Simulation summary

PET-MAD-S 1.6 (machine-learned potential) predicts that PdPbI6 (space group R-3m) has an average volume per atom of 40.8 Å^3/atom.
r2SCAN predicts that V5MnSi2 (space group P-4m2) (-0.75% uniaxial strain along [001]) has an average volume per atom of 12.3 Å^3/atom.
PBEsol predicts that Mg₂Sc₆O (space group #225) has an average volume per atom of 20.3 Å^3/atom.
PBEsol gives GdPt3Ge (space group P4mm) an average volume per atom of 18.4 Å^3/atom.
Measurements on unstrained CaGa4O7 (C2/c) find a volume of 13.36 Å³/atom (diffraction). GFN1-xTB (tight binding) predicts that CaGa₄O₇ (space group #15) (under uniaxial strain of +0.8% in the [100] direction) has an average volume per atom of 13.3 Å^3/atom.
HISS predicts that MoNiAg₂Al₆ (space group #38) has an average volume per atom of 14.9 Å^3/atom.
PBEsol predicts that La₂MnFe₃As₄ (space group #115) (remark: not the ground state) has an average volume per atom of 16.8 Å^3/atom.
In experiments on C6H9N5Pd (P-1) at ambient pressure, the volume is 10.02 Å³/atom (150 K, diffraction). HSE06+D3(BJ) predicts that C₆H₉N₅Pd (space group #2) (under 4 GPa) has an average volume per atom of 8.3 Å^3/atom.
PET-OMat-S (machine-learned potential) predicts that Ba2SrRuO6 (space group Fm-3m) has an average volume per atom of 16.1 Å^3/atom.
Stillinger-Weber (force field) gives ordered HgS₀.₂₅Te₀.₇₅ (space group #215) (+0.75% (001) biaxial strain) an average volume per atom of 31.5 Å^3/atom.
r2SCAN predicts that Sn₂Ge₆Se₆TeS (space group #44) has an average volume per atom of 24.5 Å^3/atom.
PET-OMat-S (machine-learned potential) predicts that Co2TaSi2 (space group I4/mmm) has an average volume per atom of 12.8 Å^3/atom.
r2SCAN predicts that Ni₇GaAs₂ (space group #139) (+2% (001) biaxial strain) has an average volume per atom of 12.4 Å^3/atom.
r2SCAN predicts that Ag₂CdBr₂I₂ (space group #1) has an average volume per atom of 35.1 Å^3/atom.
r2SCAN gives Cd5S3SeTe (space group R3m) (at 8 GPa) an average volume per atom of 20.4 Å^3/atom.
PET-OMat-S (machine-learned potential) predicts that In₄N₂AsSb (space group #115) (under uniaxial strain of +0.5% in the [100] direction) has an average volume per atom of 23.5 Å^3/atom.
Experimentally, unstrained Si3N4 (P63/m) has a volume of 10.39 Å³/atom (150 K, diffraction). PBEsol predicts that cubic silicon nitride (under uniaxial strain of +1.6% in the [110] direction) has an average volume per atom of 8.4 Å^3/atom.
PET-OMat-S (machine-learned potential) predicts that ZrTaFe₃Co (space group #160) has an average volume per atom of 13.6 Å^3/atom.
HSE06 gives HfV₃SiC₂ (space group #63) an average volume per atom of 11.8 Å^3/atom.
rigid-ion Morse (force field) predicts that CaMg₃Ge₈O₂₀ (space group #6) has an average volume per atom of 10.6 Å^3/atom.
PET-OMat-S (machine-learned potential) predicts that W₂Rh₂CoAl₅ (space group #2) (C2/m-ordered) has an average volume per atom of 14.1 Å^3/atom.
r²SCAN+D3(BJ) predicts that sulfur mononitride (space group #14) has an average volume per atom of 16.3 Å^3/atom.
SevenNet-0 (machine-learned potential) gives ThCr2Si2-type BaNi₂As₂ an average volume per atom of 20.4 Å^3/atom.
PBEsol predicts that SrPdBr₆ (space group #148) (under uniaxial strain of +2% in the [11̄00] direction) has an average volume per atom of 29.4 Å^3/atom.
In the lab, Sr2IrO4 (I41/acd) shows a volume of 13.89 Å³/atom (diffraction). PBEsol gives Sr2IrO4 (space group I4/mmm) an average volume per atom of 13.6 Å^3/atom.
PBEsol predicts that LiVPO₅ (space group #12) has an average volume per atom of 13.3 Å^3/atom.
MACE-MPA-0 (machine-learned potential) predicts that TaTi₃C₂Si₂ (space group #25) (under 6 GPa) has an average volume per atom of 13.1 Å^3/atom.
rVV10 predicts that C₄H₃P₃ (space group #7) has an average volume per atom of 15.2 Å^3/atom.
When Sn (I41/amd) is measured, the volume is 27.06 Å³/atom (298 K, diffraction). r2SCAN predicts that tin (space group #166) has an average volume per atom of 27.2 Å^3/atom.
r2SCAN gives LiTaS₃ (space group #62) (+2% (010) biaxial strain) an average volume per atom of 20.2 Å^3/atom.
SOGGA predicts that In6Al2Sb3As5 (space group R3m) has an average volume per atom of 28.9 Å^3/atom.
PBEsol gives Ti₂Cu₂WRu₃ (space group #99) an average volume per atom of 13.7 Å^3/atom.